* tetragonal Ni2Pd in I4/mmm, no. 139: MEAM (force field) min. optical phonon freq. at Γ (imag. as negative) 145.2 cm^-1
* beta-Nb2N in P-31m, (10-10) surface, 9.1 Å film: DFT-PBEsol density of states N(E) averaged over approximately EF ± 0.2 eV 0.708 states/eV per atom
* 3R-tungsten(IV) sulfide, ultrathin sheet, 5-layer: DFT (LDA) (remark: doubtful) ionization potential 5.37 eV [expt.: WS2 (R3m): ionisation energy 5.74 eV (film, 1 layer)]
* monoclinic As5BiGa6 in Cm, no. 8, germanium dopant on a gallium site (GeGa) (site 2 of 6), 1/18 substitution: vdW-DF (remark: doubtful: it includes the strain energy of another functional's geometry) ΔE_sub 0.96 eV
* Cu2InScO4 in P-3m1, (11-20) surface, 8.1 Å film: r²SCAN+D3(BJ) calculated band gap Eg 0.75 eV
* Mo3Al in Immm: revPBE density of states N(E) averaged over approximately EF ± 0.2 eV 0.767 states/eV per atom, Fermi velocity averaged over the Fermi surface 3.700 10⁵ m/s
* MgCdSTe in P3m1, (11-20) surface, 6.5 Å film: HSE06@PBE electron affinity χ 3.45 eV
* Ge2SiN4 in Cc, neutral N vacancy (site 2 of 4), 28-atom cell: DFT-r2SCAN total spin magnetic moment of the cell 1 Bohr magnetons, maximum spin magnetic moment on a single atom 0.096 Bohr magnetons
* rhombohedral InO6Ti3 in R3, no. 146: RPBE (remark: doubtful: it includes the strain energy of another functional's geometry) formation energy from the elements -2.37 eV per atom
* (001)-oriented monoclinic LiScTe4 surface in P2_1/c, no. 14, 13.9 Å thick: DFT-PBEsol surface formation energy 0.33 J m⁻²
* rhombohedral SSeZn2 in R3m, no. 160, neutral zinc-on-sulfur antisite (ZnS), periodic cell with 28 atoms: DFT-PBE total spin magnetic moment of the cell 2 Bohr magnetons, maximum spin magnetic moment on a single atom 0.239 Bohr magnetons
* tetragonal CuIn2Ni in P4/mmm, no. 123: SevenNet-0 (machine-learned potential) mean atomic volume 16.3 Å³/atom
* (010)-oriented orthorhombic Ge2HfTi surface in Amm2, no. 38, 3.8 Å thick: DFT (LDA) (remark: doubtful) work function 4.15 eV
* Ga2AlP2As in P3m1, (11-20) surface, 7.8 Å film: RPBE calculated minimum direct band gap 1.534 eV
* CdH2 in Fm-3m, (111) surface, 11.7 Å film: DFT-PBE (remark: doubtful: the cells may differ in a second way, such as a distortion that only some of them made, so their differences needn't come from the stated change) work function 4.02 eV
* A15 AuV3: DFT-PBEsol a 4.805 Å [expt.: a = 4.88 Å (A15)]
* (0001)-oriented rhombohedral BaPb3 surface in R-3m, no. 166, 5.7 Å thick: DFT-PBE (remark: doubtful: it includes the strain energy of another functional's geometry) surface formation energy 0.28 J m⁻²
* (100)-oriented perovskite calcium manganese oxide surface in Pnma, no. 62, 5.4 Å thick: DFT-r2SCAN (remark: not the ground state) maximum spin magnetic moment on a single atom 2.764 Bohr magnetons
* monoclinic GeN8Si5 in Pm, no. 6: PET-OMat-S (machine-learned potential) mean atomic volume 10.9 Å³/atom
* (11-20)-oriented theta-tantalum(III) nitride surface, 7.3 Å thick: DFT-r2SCAN mean distance to the closest neighbouring atom 2.144 Å, film thickness (nucleus to nucleus) 5.704 Å, shortest interatomic contact 2.055 Å
* GaAlPAs in P3m1, S substituting for As, 1 in 9: DFT-PBEsol (remark: doubtful) total spin magnetic moment of the cell 0.267 Bohr magnetons, maximum spin magnetic moment on a single atom 0.009 Bohr magnetons
* orthorhombic AlGaN8Sc4Y2 in Fmmm, no. 69: DFT-PBEsol calculated band gap Eg 0.36 eV
* (110)-oriented zinc blende gallium monophosphide surface in F-43m, no. 216, 9.7 Å thick: DFT-r2SCAN electron affinity χ 4.29 eV [expt.: electron affinity 3.45 eV (single crystal, (110) face, cleaved surface, approximate preliminary value, photoemission)]
* theta-Al2Cu: vdW-DF-cx calculated band gap Eg 0.00 eV [expt.: band gap 0 eV (Al2Cu type, a metal, no gap)]